DFT results

Se1 Sn1, nanosheet by HSE03 -> calculated smallest direct gap 1.045 eV
Cd1 Li2 S4 Si1 in I$\bar{4}$, -3% [001] uniaxial strain by DFT (PBE) -> calculated smallest direct gap 3.352 eV [measured: unstrained Cd1 Li2 S4 Si1 (Pmn21): band gap 3.76 eV]